Calculated properties

compound & symmetry & system & method & theoretical E_gap [eV] & measured \\
\hline
lithium oxide & P4₂/mnm, no. 136 & - & PBEsol+D3(BJ) & 3.6 & Li2O (Fm-3m): band gap 8.0 eV \\
In2AlAs2Sb & Cm & - & r2SCAN+D3(BJ) & 0.6 & - \\
C₂HgN₂ & I4̄2d, no. 122 & under 1.5 GPa pressure & HSE06+D3(BJ) & 6.0 & - \\
stannite SnHgCu₂Se₄ & I4̄2m, no. 121 & +1.5% axial strain in the [110] direction & HISS & 0.8 & unstrained SnHgCu2Se4 (stannite, I-42m): band gap 0.17 eV (300 K, direct) \\
rock-salt zirconium nitride & - & +3% (111) biaxial strain, out-of-plane dimension fixed & HSE06 hybrid DFT & 0.0 & unstrained ZrN (Fm-3m): band gap 0 eV (a metal, no gap) \\
Ga₂AuTi & P4/mmm, no. 123 & - & HSE06 hybrid DFT & 0.0 & - \\
AuCuSi & F-43m & - & r2SCAN+D3(BJ) & 0.0 & - \\
Al₂SrTe₄ & P4/nbm, no. 125 & -3% (110) biaxial strain, out-of-plane dimension fixed & MN15 & 3.3 & - \\